When HfNi2Si2 (I4/mmm) ((001) in-plane biaxial strain of +2.4%, no out-of-plane cell relaxation) is calculated with PBE+SOC, the N(E) within ~0.2 eV of EF is 0.527 states/eV per atom.
We ran r2SCAN+rVV10 on W2O3S3 (Cmm2) and found that its cell volume per atom is 22 Å3/atom.
We ran rSCAN on rock-salt BaS (Fm-3m) and found that its GH is 26.50 GPa, its isotropic Young's modulus in the Voigt–Reuss–Hill (VRH) scheme is 66.29 GPa, its elastic modulus C11 is 99.82 GPa, its elastic modulus C12 is 16.62 GPa and its elastic modulus C44 is 19.43 GPa.
We ran r2SCAN on InScAl2O6 (P21/c) (+0.5% biaxial strain in the (001) plane) and found that its calculated Eg is 2.7 eV.
We ran LDA on MgCl2 (Pnnm) and found that its cell volume per atom is 20 Å3/atom. As measured, MgCl2 (P-3m1) has a volume of 22.68 Å³/atom (diffraction).
When HfTiO4 (P21212) is calculated with r2SCAN, the harmonic average of the effective mass of holes over crystal directions is 1.656 mₑ.
When Zr3Ti3C2N4 (Cm) (+1% uniaxial strain along [010]) is calculated with PET-MAD-S 1.6 (machine-learned potential), the strain energy Es is 1.173 meV/atom and the uniaxial stress (tension positive) is 3.507 GPa.
When BaSrTi2O6 (Pmm2) is calculated with rigid-ion Morse (force field) (remark: doubtful), the cell volume per atom is 12 Å3/atom.
We ran PBEsol on Mn2ZrTiO6 (R3) (+1% axial strain in the [1-100] direction) and found that its cell volume per atom is 11 Å3/atom.
We ran r2SCAN on TiNbN2 (P4/mmm) (+1% axial strain in the [001] direction) and found that its calculated Eg is 0.0 eV.
We ran PBEsol on PbSiGe2 (P3m1) and found that its formation energy per atom is 0.3 eV/atom.
We ran PBEsol on In6AlP5As2 (R3m) and found that its cell parameter a is 4.152 Å, its c-axis length is 71.34 Å, its ρ_calc is 4.773 g/cm³, its avg. NN distance rNN is 2.527 Å, its smallest first-neighbour distance of indium is 2.536 Å and its longest center-to-vertex distance in the In coordination polyhedron is 2.624 Å.